Simulation summary

| Crystal | Symmetry | System | experiment | Theory | Remark | Result |
|---|---|---|---|---|---|---|
| tetragonal Ag2ZnSn | I-4m2 | - | - | DFT-HSE06 | - | density of states N(E) averaged over approximately EF ± 0.2 eV 0.294 states/eV per atom; average Fermi velocity 11.69 10⁵ m/s |
| monoclinic NaTlFe2Se4 | C2 | - | - | DFT-PBEsol | - | frequency of the lowest Γ-point optical mode (negative values denote imaginary frequencies) 28.20 cm^-1 |
| monoclinic Zn4Mg2Se4TeS | Cm | - | - | rMS-RPBEl | doubtful: it includes the strain energy of another functional's geometry | ΔHf -0.75 eV/atom |
| YScF6 | Fm-3m | - | - | DFT-r2SCAN | - | computed band-gap energy 7.58 eV |
| TaMoRhPt | Pmmm | - | - | rev-vdW-DF2 | - | density of states N(E) averaged over approximately EF ± 0.2 eV 0.533 states/eV per atom; average Fermi velocity 5.894 10⁵ m/s |
| orthorhombic WPd2 | Immm | - | - | DFT-PBEsol | - | mass per unit volume 15.04 g/cc; average nearest-neighbor distance 2.708 angstrom; lattice parameter along the a axis 2.741 angstrom; cell parameter along the b axis 3.915 angstrom; unit-cell parameter c 8.162 angstrom; mean bond length between the Pd site and its 12 nearest neighbours 2.744 angstrom |
| tetragonal Ag2ZnGeTe4 | I-4 | +1.2% shear strain between [100] and [001] | - | PBE0 | - | computed Eg (direct) 1.452 eV |
| orthorhombic ScCoNi2B2 | Cccm | - | - | MS-B86bl | - | density of states N(E) averaged over approximately EF ± 0.4 eV 0.401 states/eV per atom |
| cubic ScRhCuAl | F-43m | - | - | DFT-PBEsol | - | intrinsic resistivity at 300 K 18.9 micro-ohm cm |
| monoclinic Sc2Te3 | C2/c | at 2 GPa | Sc2Te3 (Fddd) at ambient pressure: volume = 29.41 Å³/atom (298 K, diffraction) | DFT-PBEsol | - | average volume per atom 27.4 A^3/atom |
| tetragonal Sc3NiCu2 | P4/mmm | - | - | optB88-vdW | - | average volume per atom 16.6 A^3/atom |
| orthorhombic ordered Hf0.75Zr0.25N | Pmmm | - | - | MACE-MPA-0 (machine-learned potential) | - | ΔHf -1.80 eV/atom |
| tetragonal AuAgSn | P4/nmm | - | - | MS0 | - | average volume per atom 19.6 A^3/atom |
| rhombohedral NaTlSe2 | R3m | - | - | PET-OMat-S (machine-learned potential) | - | average volume per atom 26.9 A^3/atom |
| pyrite-type PbO2 | Pa-3 | - | PbO2 (P42/mnm): volume = 13.87 Å³/atom (diffraction) | PET-MAD-S 1.6+D3(BJ) (machine-learned potential) | - | average volume per atom 12.8 A^3/atom |
| V8Ir | I4/mmm | - | - | DFT-HSE06 | - | computed band-gap energy 0.00 eV |
| rhombohedral Ca2Mg3Au | R-3m | - | - | DFT-r2SCAN | - | direction-averaged ωp 5.481 eV; bare in-plane plasma frequency ωp,ab 5.446 eV; ωp ∥ c 5.550 eV; product of resistivity and electron mean free path, averaged over directions 12.73 10⁻¹⁶ Ω m²; ρλ perpendicular to the c-axis 12.51 10⁻¹⁶ Ω m²; c-axis resistivity scaling figure of merit (ρ0λ) 13.19 10⁻¹⁶ Ω m² |
| cubic VRh3 | Pm-3m | +0.75% uniaxial strain along [111] | - | MACE-MPA-0 (machine-learned potential) | - | strain-induced change in total energy 1.042 meV/atom; uniaxial stress (+ tensile, − compressive) 3.180 GPa |
| WPd4 | I4/m | - | - | DFT-r2SCAN | without LO-TO splitting | ω_max(Γ) 222 cm^-1 |
| orthorhombic KNbO3 | - | - | volume = 12.94 Å³/atom (diffraction) | r2SCAN+D3(BJ)-ATM | - | average volume per atom 12.9 A^3/atom |
| monoclinic SrLa2O4 | C2/m | - | - | HISS+SOC | - | computed band-gap energy 4.14 eV |
| tetragonal Al4N2PAs | I-42m | - | - | DFT-r2SCAN | - | mass per unit volume 3.301 g/cc; average nearest-neighbor distance 2.077 angstrom; lattice parameter along the a axis 4.969 angstrom; unit-cell parameter c 9.855 angstrom; average bond length from Al to its 4 closest atoms 2.159 angstrom |
| tetragonal LiIn2SbTe2 | I-4m2 | - | - | DFT-HSE06 | - | lattice parameter along the a axis 4.560 angstrom; unit-cell parameter c 19.48 angstrom; mass per unit volume 5.030 g/cc; average nearest-neighbor distance 2.785 angstrom; minimum distance from Li to its nearest neighbors 2.756 angstrom; distance from lithium to the furthest atom in its first coordination sphere 2.756 angstrom |
| Sn2Si3Ge5 | R3m | +0.75% shear strain between [0001] and [1-100] | - | PET-OMAD-S (machine-learned potential) | without LO-TO splitting | ω_max(Γ) 378 cm^-1 |